Calculated properties

1. Ca₂Hf₂Ni₁₁Pd in I4/mmm, no. 139: BEEF-vdW (remark: doubtful: it includes the strain energy of another functional's geometry) energy of formation -0.21 eV/atom
2. hexagonal Pu₂O₃, ε = +3.6% along [112̄0], all other strain components zero: GGA-PBEsol largest spin moment on one atom 4.226 μB, uniaxial stress, positive in tension 7.421 GPa; vs experiment: unstrained Pu2O3 (P-3m1): ordered moment 0.6 μB (powder, for Pu, neutron diffraction below the Neel temperature of 19 K)
3. NiCu₂Sn₄ in C2/m, no. 12: HSE06 lowest optical phonon at the zone centre (negative if imaginary) 71.94 cm⁻¹
4. NbMnGa in I4mm, no. 107, constrained to the VMnGa lattice: GGA-PBEsol density of states within about 0.2 eV of the Fermi level 0.972 states/eV per atom, mean Fermi velocity 2.169 10⁵ m/s